When LiNbO3 (R-3c) is measured, the volume is 10.29 Å³/atom (diffraction).
Task: estimate the SevenNet-l3i5 (machine-learned potential) result for paraelectric lithium metaniobate (space group R3̄c).
Answer: V/N 11.1 Å³ per atom

Task: estimate the CHGNet 0.3.0 (machine-learned potential) result for a 2D slab of Mo₂Se₂TeS (under an in-plane biaxial strain of +0.75%).
Answer: E_strained − E_unstrained 0.663 meV per atom and mean normal membrane stress (tension positive) 0.387 N/m

Task: estimate the MACE-MPA-0 (machine-learned potential) result for WAlN2 (space group P3m1).
Answer: E_f -0.69 eV/atom

Task: estimate the PBE+D3 result for monoclinic indium(II) telluride (space group C2/m) ((001) plane strained biaxially by -1.5%) (remark: doubtful: it relaxed to a cell whose proportions differ from the given one's by over 8%).
Answer: E_strained − E_unstrained 2.133 meV per atom and average in-plane stress (tensile positive) -0.697 GPa

Q: What does LDA give for Zr2NCl (space group P-6m2)?
A: The D(E) averaged from about 0.2 eV below to about 0.2 eV above EF is 0.370 states/eV per atom and the mean Fermi velocity ⟨vF⟩ is 3.958 10⁵ m/s.

Measurements on TiC (Fm-3m) find a volume of 10.13 Å³/atom (diffraction).
Q: What does GGA-PBE give for zinc-blende titanium(IV) carbide?
A: The V/N is 13.2 Å³ per atom.

Task: estimate the GGA-PBE result for rhombohedral Li₂BiNbO₆ (lithium bismuth niobium oxide) (space group R3) ((101̄0) plane strained biaxially by -2%).
Answer: c lattice constant 13.89 Å, crystallographic density Dx 6.159 g/cm³, average nearest-neighbour interatomic distance 1.965 Å, shortest bond length from Li to its first coordination sphere 1.948 Å, longest Li–neighbour distance in the first coordination sphere 2.268 Å and lattice strain Δd/d0 of the (101̄0) planes 1.342 %

Q: What does r²SCAN give for TaVO5 (space group Pnma) (-3.6% biaxial strain in the (001) plane)?
A: The average in-plane stress (tensile positive) is -6.304 GPa.